Relaxed structures from a DFT study of Si on Pb's site in PbZrO3 (Pbam)

They can include metastable forms and reference structures, such as a clean host or a free molecule. Learned potentials proposed many of the starting structures, and made any amorphous part.

A periodic cell (O48Pb15SiZr16), relaxed in r2SCAN with forces of up to 0.12 eV/Å left:
80
Lattice="-5.9157 0 8.2202 5.9157 0 8.2202 0 11.8259 0" pbc="T T T"
O 0.218 2.809 1.399
O -0.181 8.963 1.864
Zr 1.45 4.463 2.016
Zr -1.431 7.356 2.069
O -0.043 5.846 2.157
O -0.011 11.803 2.44
Pb 1.797 7.438 4.033
O -1.249 1.87 4.079
O 1.523 4.058 4.068
O -1.657 7.712 4.11
O 1.358 9.995 4.118
Pb -1.157 10.33 4.145
Pb -1.786 4.43 4.193
Pb 1.177 1.468 4.259
O 0.004 -0.001 5.787
O -3.003 5.93 5.786
O 2.893 5.931 5.818
O -2.85 11.755 5.907
O -0.102 5.823 6.028
O 2.947 0.037 6.051
Zr 4.386 1.438 6.126
Zr 1.425 4.454 6.136
Zr -1.567 1.477 6.185
Zr -1.436 7.381 6.169
Zr 1.542 10.346 6.165
Zr -4.367 10.446 6.161
O 0.24 2.746 6.342
O -2.678 3.184 6.254
O -3.158 8.718 6.322
O 3.165 3.073 6.382
O 2.79 8.757 6.436
O -0.183 9.001 6.384
O 4.92 1.129 8.218
O -1.172 1.17 8.218
Pb 1.236 1.559 8.217
Si -5.255 1.835 8.217
Pb -1.707 4.44 8.216
Pb 4.138 4.405 8.216
O 1.697 4.699 8.216
O -4.027 4.795 8.217
O -1.777 7.073 8.217
O 4.136 7.081 8.217
Pb 1.776 7.442 8.221
Pb -4.216 7.637 8.218
Pb 4.775 10.195 8.22
Pb -1.198 10.307 8.22
O -4.642 10.353 8.216
O 1.153 10.69 8.216
O 2.796 8.763 9.995
O -0.176 8.995 10.047
O 0.245 2.742 10.096
O 3.168 3.079 10.055
O -3.15 8.725 10.107
O -2.672 3.188 10.18
Zr 4.386 1.438 10.309
Zr -1.567 1.476 10.251
Zr 1.423 4.457 10.296
Zr -1.436 7.383 10.267
Zr 1.542 10.346 10.27
Zr -4.367 10.444 10.274
O 2.944 0.041 10.381
O -0.11 5.816 10.403
O -2.853 11.758 10.529
O -3.007 5.934 10.649
O 2.887 5.937 10.611
O 0.002 11.823 10.647
Pb 1.175 1.469 12.172
Pb -1.781 4.432 12.235
O -1.654 7.714 12.325
O 1.358 9.995 12.316
Pb -1.153 10.332 12.297
O -1.249 1.869 12.357
O 1.523 4.061 12.365
Pb 1.795 7.442 12.413
O -0.01 11.803 13.995
O -0.036 5.852 14.277
Zr 1.451 4.463 14.418
Zr -1.431 7.355 14.368
O -0.185 8.965 14.568
O 0.218 2.81 15.036

A periodic cell (O48Pb15SiZr16, charge +2), relaxed in r2SCAN:
80
Lattice="-5.9157 0 8.2202 5.9157 0 8.2202 0 11.8259 0" pbc="T T T"
O 0.517 2.429 1.357
O -0.04 8.921 1.611
O -0.107 5.719 2.111
Zr -1.372 7.347 2.063
Zr 1.472 10.47 2.124
O -0.161 11.715 2.532
O -1.239 1.929 4.087
O 1.525 4.088 4.056
Pb 1.785 7.297 4.121
O -1.665 7.712 4.097
O 1.459 9.998 4.077
Pb 1.196 1.429 4.243
Pb -1.731 4.391 4.174
Pb -1.353 10.393 4.251
O -2.91 0.004 5.827
O -3.098 5.998 5.84
O -0.046 11.782 5.773
O 2.838 6.038 5.867
O 2.845 0.096 5.961
O -0.109 5.81 6.032
Zr 4.327 1.409 6.068
Zr 1.444 4.43 6.129
Zr -1.544 1.478 6.183
Zr -4.427 4.388 6.231
Zr -1.451 7.36 6.175
Zr 1.494 10.31 6.171
O 0.288 2.728 6.341
O -2.615 3.219 6.253
O 3.256 3.154 6.286
O -0.136 8.947 6.379
O 2.932 8.866 6.522
O -3.067 8.936 6.584
O 4.727 1.134 8.216
O -1.209 1.21 8.217
Si -5.443 1.464 8.217
Pb 1.232 1.487 8.216
Pb 4.184 4.445 8.214
Pb -1.621 4.451 8.217
O -4.012 4.75 8.217
O 1.78 4.671 8.218
O -1.709 7.014 8.218
O 4.154 6.996 8.218
Pb 1.797 7.351 8.22
Pb -4.214 7.518 8.219
Pb 4.452 10.099 8.22
Pb -1.318 10.208 8.219
O 1.235 10.708 8.217
O -4.703 11.812 8.211
O -3.064 8.938 9.851
O 2.934 8.868 9.911
O 0.291 2.726 10.094
O -0.132 8.944 10.054
O -2.612 3.223 10.183
O 3.261 3.159 10.15
Zr -4.427 4.39 10.203
Zr -1.544 1.478 10.251
Zr 1.445 4.43 10.305
Zr -1.451 7.36 10.261
Zr 1.495 10.31 10.265
Zr 4.331 1.408 10.364
O -0.112 5.806 10.403
O 2.845 0.099 10.466
O -2.913 0.009 10.61
O -3.099 6.001 10.596
O 2.832 6.044 10.567
O -0.048 11.781 10.662
Pb 1.195 1.431 12.189
Pb -1.351 10.394 12.187
O -1.236 1.933 12.346
Pb -1.729 4.396 12.258
Pb 1.784 7.297 12.32
O -1.665 7.71 12.338
O 1.526 4.088 12.377
O 1.462 10.001 12.357
O -0.163 11.714 13.9
O -0.104 5.721 14.322
Zr 1.472 10.472 14.313
Zr -1.371 7.348 14.373
O -0.04 8.921 14.824
O 0.513 2.427 15.076

A periodic cell (O48Pb15SiZr16, charge -2), relaxed in r2SCAN with forces of up to 0.20 eV/Å left:
80
Lattice="-5.9157 0 8.2202 5.9157 0 8.2202 0 11.8259 0" pbc="T T T"
O 0.229 2.761 1.401
O -0.04 8.844 1.73
O -0.106 5.786 1.955
Zr -1.455 7.378 2.043
O -0.106 11.761 2.416
Pb 1.622 7.63 4.012
O -1.229 1.859 4.098
O 1.312 4.072 4.055
O -1.285 7.509 4.073
O 1.259 10.037 4.074
Pb -1.657 4.606 4.217
Pb -1.15 10.401 4.21
Pb 1.177 1.531 4.287
O -2.995 5.904 5.772
O 2.928 5.867 5.793
O -0.019 11.794 5.83
O 2.901 0.086 5.934
O -2.888 11.783 5.925
O -3.14 8.672 5.995
Zr 4.356 1.474 6.089
Zr 1.449 4.484 6.117
O -0.161 5.765 6.139
Zr -1.477 7.428 6.132
Zr -1.601 1.504 6.184
O -2.718 3.17 6.205
Zr -4.455 4.468 6.201
O 2.716 8.649 6.159
Zr 1.568 10.365 6.156
O 0.253 2.721 6.348
O 3.103 3.057 6.312
Zr -4.438 10.471 6.327
O -0.164 8.986 6.372
O -1.219 1.232 8.216
O 4.785 1.202 8.217
Pb 1.218 1.624 8.22
Si -5.342 1.774 8.218
Pb 4.16 4.498 8.238
Pb -1.649 4.561 8.214
O 1.684 4.691 8.215
O -3.991 4.758 8.216
O 3.976 7.02 8.217
O -1.774 7.134 8.216
Pb 1.693 7.508 8.211
Pb -4.234 7.636 8.226
O -3.671 9.984 8.218
Pb -1.23 10.377 8.219
Pb 4.866 10.397 8.23
O 1.312 10.554 8.22
O 0.244 2.728 10.071
O 3.106 3.055 10.1
O -0.167 8.989 10.062
Zr -4.427 10.472 10.113
O -2.719 3.17 10.229
Zr -4.453 4.468 10.229
Zr -1.595 1.507 10.251
Zr 4.354 1.467 10.348
Zr 1.443 4.475 10.325
O -0.158 5.769 10.3
Zr -1.473 7.423 10.302
O 2.714 8.642 10.293
Zr 1.569 10.361 10.278
O -3.14 8.671 10.432
O 2.883 0.097 10.521
O -2.877 11.775 10.501
O 2.938 5.854 10.632
O -0.017 11.797 10.611
O -2.998 5.906 10.656
Pb 1.175 1.491 12.181
Pb -1.665 4.586 12.218
Pb -1.153 10.396 12.222
O -1.241 1.873 12.334
O 1.307 4.072 12.378
O -1.305 7.528 12.36
Pb 1.608 7.634 12.43
O 1.25 10.031 12.359
O -0.079 11.796 13.986
Zr -1.45 7.374 14.392
O -0.1 5.794 14.464
O -0.041 8.845 14.692
O 0.231 2.766 15.037

A periodic cell (O48Pb15SiZr16, charge -1, atomic moments summing to 0.6 μB), relaxed in r2SCAN with forces of up to 0.12 eV/Å left:
80
Lattice="-5.9157 0 8.2202 5.9157 0 8.2202 0 11.8259 0" pbc="T T T"
O 0.227 2.783 1.402
O -0.134 8.942 1.733
Zr -1.431 7.367 2.049
O -0.048 5.841 2.089
O -0.028 11.812 2.432
Pb 1.777 7.553 4.037
O -1.248 1.873 4.093
O 1.476 4.049 4.061
O -1.528 7.638 4.078
O 1.319 10.028 4.096
Pb -1.756 4.526 4.195
Pb -1.165 10.352 4.229
Pb 1.172 1.474 4.262
O -2.97 5.895 5.791
O 2.94 5.863 5.816
O 0.003 11.822 5.8
O -2.859 11.75 5.903
O 2.942 0.037 6.014
Zr 4.367 1.455 6.096
Zr 1.426 4.467 6.122
O -0.102 5.827 6.062
O -3.175 8.67 6.1
Zr -1.58 1.487 6.185
Zr -1.449 7.406 6.153
Zr 1.549 10.338 6.173
Zr -4.422 10.466 6.234
O -2.698 3.163 6.278
O 2.717 8.662 6.271
O -0.21 9.036 6.329
O 0.235 2.744 6.359
O 3.128 3.056 6.377
O -1.198 1.161 8.216
O 4.814 1.203 8.215
Pb 1.228 1.571 8.219
Si -5.323 1.796 8.216
Pb 4.123 4.419 8.217
Pb -1.715 4.464 8.219
O 1.696 4.741 8.215
O -4.023 4.775 8.217
O 4.034 7.05 8.218
O -1.768 7.195 8.218
Pb 1.729 7.414 8.223
Pb -4.215 7.701 8.221
O -3.947 10.117 8.224
Pb -1.275 10.341 8.219
Pb 4.721 10.319 8.212
O 1.206 10.633 8.219
O 3.124 3.051 10.049
O 0.228 2.751 10.063
O -0.214 9.039 10.107
O -2.698 3.164 10.151
Zr -4.463 4.467 10.232
O 2.71 8.654 10.173
Zr -4.409 10.464 10.216
Zr -1.575 1.49 10.251
Zr 4.366 1.452 10.335
Zr 1.428 4.463 10.316
Zr -1.447 7.401 10.284
O -3.175 8.665 10.339
Zr 1.551 10.339 10.264
O 2.936 0.04 10.43
O -0.097 5.83 10.364
O -2.848 11.744 10.531
O 0.009 0.003 10.638
O -2.971 5.894 10.642
O 2.946 5.861 10.612
Pb 1.179 1.454 12.19
Pb -1.757 4.518 12.247
Pb -1.16 10.347 12.202
O -1.257 1.883 12.339
O 1.318 10.029 12.341
O 1.472 4.056 12.373
O -1.53 7.634 12.357
Pb 1.775 7.565 12.4
O -0.016 0.008 13.973
O -0.054 5.834 14.35
Zr 1.452 4.468 14.421
Zr -1.432 7.364 14.386
O -0.128 8.931 14.683
O 0.229 2.785 15.033

A periodic cell (O48Pb15SiZr16, charge +1, atomic moments summing to 0.5 μB), relaxed in r2SCAN with forces of up to 0.28 eV/Å left:
80
Lattice="-5.9157 0 8.2202 5.9157 0 8.2202 0 11.8259 0" pbc="T T T"
O 0.279 2.77 1.406
O -0.17 8.952 1.824
Zr -1.427 7.352 2.071
O -0.053 5.827 2.162
O -0.029 11.809 2.427
O -1.259 1.879 4.089
O 1.527 4.048 4.063
Pb 1.801 7.462 4.059
O -1.644 7.718 4.11
O 1.331 9.989 4.115
Pb 1.188 1.449 4.25
Pb -1.761 4.447 4.163
Pb -1.158 10.327 4.157
O -2.995 5.939 5.78
O 2.909 5.917 5.818
O -0.014 11.813 5.781
O -2.895 11.797 5.947
O 2.911 0.043 6.008
O -0.093 5.825 6.026
Zr 4.339 1.414 6.069
Zr 1.425 4.452 6.12
Zr -1.558 1.48 6.186
Zr -4.425 4.5 6.189
Zr -1.426 7.385 6.174
Zr 1.521 10.333 6.171
Zr -4.377 10.437 6.165
O 0.252 2.743 6.349
O -2.683 3.173 6.297
O -3.151 8.732 6.339
O 3.185 3.078 6.371
O 2.786 8.749 6.421
O -0.183 9 6.39
O 4.893 1.143 8.217
O -1.182 1.171 8.218
Pb 1.238 1.557 8.216
Si -5.464 1.932 8.217
Pb -1.684 4.434 8.218
Pb 4.095 4.471 8.215
O 1.721 4.696 8.217
O -4.031 4.811 8.217
O -1.781 7.063 8.218
O 4.119 7.065 8.218
Pb 1.761 7.443 8.22
Pb -4.206 7.601 8.22
Pb 4.77 10.168 8.22
Pb -1.215 10.324 8.218
O -4.668 10.491 8.217
O 1.16 10.69 8.216
O 2.792 8.755 10.009
O -0.177 8.994 10.042
O 0.257 2.74 10.087
O 3.19 3.084 10.065
O -2.679 3.178 10.138
O -3.144 8.738 10.093
Zr -1.558 1.48 10.249
Zr -4.426 4.5 10.246
Zr 1.425 4.453 10.313
Zr -1.426 7.386 10.262
Zr 1.521 10.333 10.264
Zr -4.376 10.436 10.271
O 2.908 0.047 10.422
Zr 4.339 1.414 10.364
O -0.1 5.818 10.407
O -2.901 11.804 10.492
O 2.904 5.922 10.615
O -3.001 5.944 10.654
O -0.018 11.811 10.652
Pb 1.186 1.452 12.18
O -1.257 1.881 12.346
Pb -1.758 4.451 12.267
O -1.643 7.716 12.325
O 1.332 9.99 12.319
Pb -1.157 10.328 12.284
O 1.528 4.05 12.371
Pb 1.8 7.463 12.388
O -0.028 11.808 14.006
O -0.048 5.833 14.273
Zr -1.427 7.352 14.366
O -0.174 8.954 14.61
O 0.278 2.771 15.027

A periodic cell (O48Pb15SiZr16), relaxed in r2SCAN with forces of up to 0.12 eV/Å left:
80
Lattice="-5.9157 0 8.2202 5.9157 0 8.2202 0 11.8259 0" pbc="T T T"
O 0.057 2.928 1.624
O -0.251 9.096 1.927
Zr -1.406 7.388 2.03
Zr 1.401 4.383 2.058
O 0.061 5.975 2.16
O 0.156 0.156 2.707
Si 0.609 1.136 4.107
O -1.083 1.833 4.107
O 1.616 4.324 4.106
Pb -1.815 4.535 4.103
Pb 1.753 7.254 4.11
O -1.632 7.707 4.108
O 1.394 9.918 4.107
Pb -1.218 10.172 4.111
O 0.156 0.156 5.504
O -2.901 5.872 5.792
O 3.022 5.878 5.847
O -2.842 11.755 6.048
Zr 4.334 1.443 6.132
O 0.067 5.98 6.056
Zr 1.562 10.33 6.127
O 3.121 11.65 6.141
Zr -1.539 1.505 6.204
Zr 1.402 4.381 6.154
Zr -1.406 7.386 6.185
Zr -4.368 10.376 6.188
O -0.256 9.1 6.286
O -2.843 3.013 6.38
O 3.1 3.054 6.436
O -3.194 8.687 6.35
O 2.735 8.693 6.41
O 0.055 2.929 6.589
O -1.165 1.051 8.203
O 4.751 1.05 8.232
Pb -4.73 1.565 8.15
Pb -1.734 4.4 8.247
Pb 4.183 4.398 8.181
O -4.131 4.807 8.207
O 1.785 4.807 8.226
O -1.764 7.102 8.215
O 4.151 7.101 8.22
Pb -4.176 7.395 8.224
Pb 1.739 7.394 8.212
Pb 4.642 10.327 8.155
O -4.776 10.664 8.247
O 1.139 10.664 8.186
Pb 1.189 1.564 8.283
Pb -1.276 10.326 8.285
O 0.111 2.884 9.978
O -2.811 3.059 9.999
O -3.178 8.696 10.023
O 3.078 3.018 10.057
O 2.728 8.692 10.081
O -0.233 9.079 10.126
Zr 4.378 1.505 10.23
Zr 1.549 10.376 10.246
Zr -1.582 1.443 10.303
Zr 1.405 4.459 10.275
Zr -1.429 7.389 10.283
Zr -4.355 10.331 10.309
O -2.795 11.652 10.293
O 0.042 5.971 10.395
O 3.07 11.76 10.385
O 0.104 0.097 10.606
O -2.899 5.883 10.587
O 3.01 5.877 10.644
Pb 1.149 1.442 12.323
O -1.276 1.805 12.328
O 1.612 4.108 12.327
Pb -1.847 4.45 12.324
Pb 1.808 7.452 12.332
O -1.643 7.746 12.327
O 1.37 10.051 12.327
Pb -1.131 10.281 12.326
O 0.105 0.098 14.048
O 0.047 5.977 14.258
Zr 1.405 4.459 14.376
Zr -1.429 7.39 14.372
O -0.235 9.082 14.53
O 0.107 2.888 14.678

A periodic cell (O48Pb15SiZr16, charge +2), relaxed in r2SCAN with forces of up to 0.30 eV/Å left:
80
Lattice="-5.9157 0 8.2202 5.9157 0 8.2202 0 11.8259 0" pbc="T T T"
O -0.088 3.049 1.491
Zr 1.423 4.33 1.997
Zr -1.385 7.379 2.026
O -0.264 9.14 1.968
O 0.044 5.916 2.378
O 0.432 0.626 2.743
Si 0.42 1.57 4.106
O -1.231 1.94 4.106
O 1.21 3.022 4.104
Pb -1.719 4.624 4.111
Pb 1.706 7.291 4.106
O -1.672 7.76 4.107
O 1.31 10.049 4.106
Pb -1.197 10.126 4.104
O 0.434 0.624 5.468
O 2.929 5.77 5.651
O -2.908 5.873 5.847
O 0.048 5.919 5.835
Zr 4.372 1.454 6.132
Zr 1.606 10.383 6.105
O 3.212 11.611 6.062
O -2.756 11.704 6.065
Zr 1.423 4.332 6.222
Zr -1.385 7.376 6.187
O -0.265 9.14 6.247
Zr -4.336 10.386 6.196
Zr -1.569 1.521 6.271
O -3.173 8.673 6.367
O 2.715 8.704 6.374
O -2.921 2.97 6.477
O 3.027 2.961 6.516
O -0.089 3.05 6.718
O -1.165 0.992 8.21
O 4.75 0.989 8.224
Pb -4.704 1.576 8.171
Pb 4.287 4.349 8.175
O 1.654 4.827 8.177
O -1.744 7.109 8.23
O 4.174 7.113 8.205
Pb -4.161 7.457 8.182
Pb 4.649 10.302 8.152
O 1.158 10.653 8.16
Pb 1.212 1.579 8.263
Pb -1.634 4.35 8.254
O -4.259 4.825 8.259
Pb 1.756 7.462 8.254
Pb -1.266 10.306 8.285
O -4.757 10.65 8.272
O 0.06 2.922 9.946
O -2.889 2.962 9.918
O 2.998 2.975 9.956
O -3.199 8.703 10.062
O 2.745 8.677 10.067
O -0.187 9.009 10.132
Zr 4.345 1.519 10.162
Zr 1.578 10.385 10.24
Zr -1.544 1.453 10.303
Zr 1.431 4.465 10.273
Zr -1.446 7.407 10.302
Zr -4.308 10.383 10.328
O -2.705 11.612 10.37
O 3.154 11.707 10.369
O -0.059 5.896 10.492
O 0.17 0.1 10.598
O 3.006 5.877 10.59
O -2.99 5.77 10.785
Pb 1.197 1.449 12.326
O -1.255 1.783 12.327
O 1.545 4.093 12.326
Pb -1.482 4.592 12.324
Pb 1.793 7.521 12.33
O -1.657 7.75 12.328
O 1.446 10.047 12.328
Pb -1.111 10.331 12.335
O 0.171 0.101 14.054
O -0.054 5.899 14.165
Zr 1.433 4.463 14.379
Zr -1.447 7.405 14.354
O -0.191 9.014 14.517
O 0.057 2.926 14.714

A periodic cell (O48Pb15SiZr16, charge -2), relaxed in r2SCAN with forces of up to 0.18 eV/Å left:
80
Lattice="-5.9157 0 8.2202 5.9157 0 8.2202 0 11.8259 0" pbc="T T T"
O -0.1 8.837 1.767
O 0.387 2.588 2.071
O -0.116 5.76 2.106
Zr -1.439 7.339 2.067
O -0.165 11.619 2.067
Si 0.839 2.097 3.73
O -0.862 1.855 4.11
O 1.118 3.813 4.117
Pb -1.661 4.397 4.123
Pb 1.803 7.455 4.144
O -1.664 7.696 4.098
O 1.336 10.053 4.091
Pb -1.097 10.311 4.267
O 2.836 5.93 5.739
O -2.831 3.056 5.776
O -3.041 5.915 5.822
O -2.923 0.028 6.035
O -0.042 5.843 6.05
O -0.095 11.684 6.001
O 3.094 11.721 6.039
Zr 4.336 1.483 6.13
Zr 1.585 10.415 6.138
O 3.235 3.219 6.179
Zr 1.457 4.432 6.194
Zr -1.4 7.379 6.209
O -0.103 8.917 6.207
Zr -4.349 10.392 6.158
Zr -1.453 1.51 6.266
O -3.126 8.726 6.27
O 2.774 8.704 6.353
O 0.07 2.913 6.654
Pb 4.283 4.488 8.076
O 4.569 1.44 8.223
Pb -4.593 1.621 8.177
O -2.189 1.976 8.178
O -4.288 4.286 8.228
O 1.871 4.753 8.204
O 4.066 6.979 8.213
O -1.765 7.183 8.218
Pb 1.726 7.55 8.211
O -4.596 10.378 8.211
O 1.32 10.48 8.23
Pb -1.105 10.6 8.227
Pb 1.114 1.394 8.253
Pb -4.196 7.734 8.267
Pb -1.555 4.267 8.359
Pb 4.797 10.296 8.37
O 0.099 2.903 9.826
O 2.86 8.771 10.025
O -3.142 8.765 10.129
Zr 4.344 1.436 10.224
Zr -1.505 1.499 10.199
Zr -1.418 7.433 10.25
O -0.114 8.974 10.158
O -2.811 11.76 10.199
Zr -4.401 4.51 10.255
Zr 1.471 4.47 10.258
O -0.123 5.826 10.252
Zr 1.569 10.358 10.325
Zr -4.341 10.469 10.32
O 3.156 3.114 10.449
O -2.662 3.289 10.411
O 2.965 0.012 10.527
O -3.097 5.999 10.606
O 2.843 5.964 10.662
O 0.022 11.799 10.653
O -1.204 1.816 12.288
O 1.117 4.182 12.29
Pb -1.518 4.331 12.303
O -1.632 7.684 12.332
Pb -1.107 10.402 12.31
Pb 1.833 7.424 12.406
O 1.365 9.984 12.353
Pb 1.228 1.601 12.487
O 0.005 11.788 14.098
Zr 1.461 4.441 14.347
O -0.159 5.753 14.443
Zr -1.446 7.38 14.367
O 0.245 2.71 14.509
O -0.134 8.895 14.607

A periodic cell (O48Pb15SiZr16, charge -1, atomic moments summing to 0.5 μB), relaxed in r2SCAN:
80
Lattice="-5.9157 0 8.2202 5.9157 0 8.2202 0 11.8259 0" pbc="T T T"
O -0.001 2.991 1.642
O 0.189 6.102 1.929
O -0.272 9.127 1.906
Zr -1.404 7.372 1.994
Zr 1.451 4.327 2.114
O 0.178 0.201 2.712
Si 0.591 1.181 4.106
O -1.102 1.845 4.108
Pb -1.7 4.504 4.106
O 0.959 4.653 4.105
Pb 1.592 7.113 4.108
O -1.469 7.587 4.108
O 1.313 9.943 4.106
Pb -1.19 10.123 4.106
O 0.179 0.201 5.501
O -2.824 5.824 5.842
O 3.05 5.846 5.777
O -2.831 11.739 6.039
Zr 4.335 1.418 6.138
Zr 1.457 4.324 6.093
Zr 1.565 10.302 6.123
O 3.128 11.639 6.124
Zr -1.543 1.489 6.209
Zr -1.405 7.372 6.217
O -3.172 8.694 6.2
Zr -4.367 10.353 6.195
O 0.196 6.105 6.284
O 2.745 8.691 6.325
O -0.271 9.128 6.311
O -2.901 2.96 6.399
O 3.063 2.985 6.521
O 0.002 2.991 6.572
Pb -4.732 1.538 8.082
O 4.734 1.049 8.243
O -1.183 1.051 8.193
Pb -1.692 4.364 8.213
Pb 4.226 4.366 8.217
O -4.112 4.815 8.235
O 1.804 4.815 8.198
O -1.792 7.16 8.238
Pb 1.629 7.243 8.158
O 4.122 7.163 8.197
Pb 4.635 10.297 8.155
O -4.757 10.648 8.25
O 1.161 10.647 8.184
Pb 1.185 1.541 8.35
Pb -4.281 7.249 8.269
Pb -1.28 10.297 8.281
O -2.85 2.992 9.923
O 0.049 2.968 9.94
O 3.015 2.962 10.034
O -3.171 8.692 10.104
O -0.264 9.124 10.128
Zr 4.373 1.49 10.227
O 0.167 6.095 10.231
O 2.743 8.696 10.247
Zr 1.548 10.355 10.238
Zr -1.581 1.419 10.298
Zr 1.415 4.469 10.281
Zr -1.443 7.373 10.296
Zr -4.35 10.302 10.31
O -2.79 11.641 10.309
O 3.083 11.741 10.394
O 0.184 0.195 10.498
O 3.086 5.829 10.598
O -2.867 5.845 10.66
Pb 1.166 1.399 12.328
O -1.24 1.748 12.328
O 1.582 4.146 12.327
Pb -1.753 4.389 12.325
Pb 1.858 7.462 12.316
O -1.472 7.781 12.328
O 1.27 10.132 12.328
Pb -1.164 10.169 12.327
O 0.185 0.196 14.161
Zr 1.416 4.47 14.373
O 0.162 6.089 14.425
Zr -1.442 7.375 14.359
O -0.265 9.126 14.528
O 0.048 2.969 14.715

A periodic cell (O48Pb15SiZr16, charge +1, atomic moments summing to 0.6 μB), relaxed in r2SCAN with forces of up to 0.31 eV/Å left:
80
Lattice="-5.9157 0 8.2202 5.9157 0 8.2202 0 11.8259 0" pbc="T T T"
O -0.083 3.041 1.524
Zr -1.372 7.366 2.042
O -0.267 9.146 1.97
Zr 1.41 4.301 2.079
O 0.109 5.952 2.382
O 0.369 0.546 2.74
Si 0.348 1.474 4.107
O -1.299 1.861 4.107
O 1.141 2.898 4.109
Pb -1.792 4.568 4.106
Pb 1.73 7.297 4.106
O -1.666 7.755 4.107
O 1.307 10.019 4.107
Pb -1.194 10.135 4.109
O 0.368 0.545 5.473
O 3.002 5.873 5.843
O 0.109 5.95 5.831
O -2.842 5.831 5.884
Zr 4.382 1.44 6.124
Zr 1.41 4.299 6.133
Zr 1.6 10.371 6.111
O 3.18 11.645 6.059
O -2.773 11.698 6.077
Zr -1.371 7.365 6.171
O -0.268 9.146 6.245
Zr -4.353 10.374 6.212
Zr -1.592 1.512 6.291
O -3.195 8.654 6.331
O 3.059 2.993 6.444
O 2.746 8.744 6.371
O -2.933 2.959 6.483
O -0.084 3.042 6.689
O 1.707 4.774 8.147
O -1.17 1.007 8.226
O 4.747 1.005 8.21
Pb -4.72 1.604 8.167
Pb 4.218 4.396 8.16
O -1.712 7.176 8.202
O 4.207 7.178 8.232
Pb -4.148 7.371 8.208
Pb 1.77 7.369 8.225
Pb 4.641 10.276 8.161
O 1.151 10.665 8.16
Pb 1.194 1.605 8.269
Pb -1.696 4.393 8.271
O -4.209 4.777 8.287
Pb -1.274 10.28 8.276
O -4.764 10.663 8.273
O 0.066 2.939 9.945
O 2.986 2.961 9.949
O -2.857 2.995 9.99
Zr 4.324 1.512 10.144
O -3.17 8.742 10.066
O 2.724 8.659 10.099
O -0.214 9.084 10.132
Zr 1.562 10.373 10.223
Zr -1.534 1.441 10.31
Zr 1.41 4.477 10.263
O 0.092 6.028 10.306
Zr -1.421 7.387 10.29
Zr -4.315 10.371 10.323
O -2.735 11.644 10.376
O 3.139 11.702 10.357
O 3.071 5.834 10.549
O 0.183 0.131 10.602
O -2.916 5.875 10.593
Pb 1.199 1.448 12.326
O -1.249 1.809 12.328
O 1.632 4.143 12.326
Pb -1.831 4.452 12.327
Pb 1.796 7.557 12.33
O -1.585 7.746 12.327
O 1.416 10.037 12.327
Pb -1.111 10.27 12.328
O 0.184 0.131 14.052
O 0.098 6.033 14.348
Zr 1.41 4.476 14.389
Zr -1.422 7.387 14.364
O -0.216 9.086 14.52
O 0.064 2.941 14.713

A periodic cell (O48Pb15SiZr16, charge +1, atomic moments summing to 0.5 μB), relaxed in r2SCAN:
80
Lattice="-5.9157 0 8.2202 5.9157 0 8.2202 0 11.8259 0" pbc="T T T"
O 0.46 2.507 1.373
O -0.064 8.827 1.798
O -0.145 5.664 2.127
Zr -1.403 7.313 2.076
O -0.138 11.67 2.426
O -1.206 1.868 4.086
O 1.489 4.016 4.063
Pb 1.793 7.391 4.106
O -1.67 7.66 4.122
O 1.411 10.012 4.066
Pb -1.745 4.421 4.167
Pb -1.209 10.338 4.204
Pb 1.219 1.468 4.288
O -3.085 5.945 5.82
O 2.849 5.935 5.807
O -0.021 11.747 5.8
O -2.853 11.784 5.819
O 2.879 0.069 5.982
O -0.13 5.78 6.043
Zr 4.355 1.404 6.082
Zr 1.429 4.437 6.131
Zr -1.531 1.459 6.186
Zr -4.435 4.398 6.22
Zr -1.459 7.363 6.187
Zr 1.547 10.308 6.154
Zr -4.38 10.499 6.156
O 0.305 2.681 6.336
O 3.227 3.096 6.308
O -2.633 3.166 6.264
O 2.837 8.734 6.402
O -0.133 8.929 6.382
O -3.087 8.852 6.498
O -4.495 0.222 8.223
O 4.785 1.108 8.223
O -1.162 1.167 8.222
Pb 1.262 1.499 8.219
Si -5.409 1.562 8.223
Pb -1.664 4.446 8.221
Pb 4.162 4.428 8.222
O 1.751 4.642 8.222
O -4.025 4.734 8.221
O -1.753 6.997 8.221
O 4.119 6.983 8.221
Pb 1.783 7.43 8.221
Pb -4.234 7.581 8.223
Pb 4.82 10.137 8.218
Pb -1.19 10.268 8.22
O 1.215 10.639 8.22
O -3.08 8.86 9.937
O 2.842 8.74 10.036
O 0.312 2.678 10.108
O 3.236 3.104 10.139
O -0.128 8.925 10.056
O -2.628 3.173 10.18
Zr -4.438 4.401 10.223
Zr -1.53 1.46 10.255
Zr 1.428 4.439 10.31
Zr -1.461 7.367 10.255
Zr 1.543 10.304 10.289
Zr -4.379 10.502 10.284
Zr 4.352 1.399 10.361
O -0.139 5.773 10.4
O 2.871 0.073 10.454
O 2.845 5.939 10.635
O -3.089 5.953 10.619
O -0.026 11.746 10.646
O -2.86 11.794 10.631
Pb 1.219 1.468 12.153
Pb -1.211 10.34 12.247
Pb -1.74 4.428 12.26
Pb 1.795 7.393 12.347
O -1.671 7.657 12.32
O -1.202 1.874 12.357
O 1.492 4.017 12.378
O 1.413 10.012 12.374
O -0.138 11.668 14.017
O -0.139 5.667 14.311
Zr -1.401 7.309 14.367
O -0.067 8.827 14.638
O 0.455 2.502 15.069
